Simulation summary

[HSE06] Cs₃SrCa₂Bi₃ (space group #59): calculated minimum vertical gap between the valence and conduction bands = 1.58 eV
[HSE06] pyrite-type magnesium peroxide: calculated minimum vertical gap between the valence and conduction bands = 6.48 eV; vs lab value: MgO2 (Pa-3): optical gap 4.41 eV (nanostructure, UV-Vis absorption)
[HSE06] Sc₂BrCl₂ (space group #12): calculated minimum vertical gap between the valence and conduction bands = 1.10 eV
[HSE06] KScTe₂ (space group #194): calculated minimum vertical gap between the valence and conduction bands = 2.27 eV
[HSE06] Li₄VO₄F (space group #9): calculated minimum vertical gap between the valence and conduction bands = 5.82 eV
[HSE06] RbCu₃O₂ (space group #15): calculated minimum vertical gap between the valence and conduction bands = 2.77 eV
[HSE06] Rb₃Pt₂Ag (space group #72): calculated minimum vertical gap between the valence and conduction bands = 1.63 eV
[HSE06] scheelite-type lead tungstate: calculated minimum vertical gap between the valence and conduction bands = 4.44 eV, calculated band gap with SOC = 4.07 eV; vs lab value: band gap 3.9 eV (scheelite), optical gap 4.2 eV (room-temperature reflectance maximum)